Simulation summary

With PBE+U, we obtain for NaCuNiO2 (Pnma) a formation energy per atom of -0.9 eV/atom.
Experimentally, unstrained TiNiSi (Pnma) has a volume of 13.19 Å³/atom (diffraction). With MACE-MPA-0 (machine-learned potential), we obtain for orthorhombic TiNiSi (Pnma) (-3% uniaxial strain along [010]) a V/N of 13 Å³ per atom.
With revPBE, we obtain for rhombohedral Fe4In2NbTa (R-3m, rhombohedral) (remark: doubtful) a density of states within about 0.2 eV of the Fermi energy of 0.231 states/eV per atom.
In the lab, HLi (Fm-3m) shows a formation enthalpy of -91 kJ/mol (NaCl type, 298 K). Calculations on rock-salt HLi with DFT (PBE) yield a formation energy per atom of -0.5 eV/atom.
With LDA (VWN), we obtain for monoclinic Cu3Ni2 (C2/m, monoclinic) (+1.5% biaxial strain parallel to (100)) a calculated energy band gap of 0.0 eV.
Calculations on orthorhombic Mg2O3Zn (Immm, orthorhombic) (-1% biaxial strain parallel to (010)) with DFT (PBE) yield an E_strain of 1.843 meV per atom and an average in-plane stress (σ_xx + σ_yy)/2 (tensile > 0) of -2.869 GPa.
With rVV10, we obtain for Li2AgIn (Fm-3m) a single-crystal elastic constant C44 of 33.53 GPa and a polycrystalline Poisson's ratio ν (Hill average) of 0.300.
With MACE-MPA-0 (machine-learned potential), we obtain for HfZr3O8 (C2/c) a highest zone-center phonon frequency of the computed cell of 682.6 cm⁻¹ and a ΔE relative to the P-4m2 configuration of -0.694 meV per atom.
With TPSS, we obtain for trigonal C5PbSi5Sn (P3m1, trigonal) (at the lattice parameters of GeSi5C5Sn) a calculated energy band gap of 0.0 eV.
Experimentally, Cl3NbO (P42/mnm) has a volume of 23.40 Å³/atom (diffraction). Calculations on tetragonal Cl3NbO (P42/mnm, tetragonal) with r2SCAN+D3(BJ) yield a V/N of 23 Å³ per atom.
Calculations on trigonal As2BaPt2Sr (P-3m1, trigonal) (uniaxial strain ∥ [11-20]: -3%, transverse dimensions constant) with PET-OMAD-S (machine-learned potential) yield an E_strain of 10.00 meV per atom and a uniaxial stress (+ tensile, − compressive) of -4.507 GPa.
Calculations on trigonal N6Nb2Ti3Zr (P3m1, trigonal) (under 4 GPa) with r2SCAN meta-GGA yield a cell parameter a of 3.057 Å, a unit-cell edge length c of 15.15 Å, a volumetric mass density of 6.834 g cm⁻³, an average nearest-neighbour interatomic distance of 2.147 Å, a shortest Ti–neighbor distance in the first coordination shell of 2.106 Å and a longest center-to-vertex distance in the Ti coordination polyhedron of 2.148 Å.
With DFT (PBE), we obtain for trigonal AlAs2Ga2Sb (P3m1, trigonal) a formation energy per atom of -0.3 eV/atom.
Calculations on monoclinic C2NbTa (C2/m, monoclinic) (+1.6% [001] uniaxial strain) with r2SCAN meta-GGA yield a density of states within about 0.2 eV of the Fermi energy of 0.334 states/eV per atom, an E_strain of 4.065 meV per atom and a uniaxial stress (+ tensile, − compressive) of 7.339 GPa.
With DFT-LDA, we obtain for Ru2NiAl3 (Cmmm) (+1.5% biaxial strain in the (001) plane, other dimensions held) (remark: doubtful: the average over energy may be far from the value at the Fermi level itself, and can even change the other way) a density of states within about 0.2 eV of the Fermi energy of 0.278 states/eV per atom.
With DFT-LDA, we obtain for hexagonal As2Ba (P6/mmm, hexagonal) (remark: doubtful) a Fermi velocity averaged over the Fermi surface of 4.192 10⁵ m/s.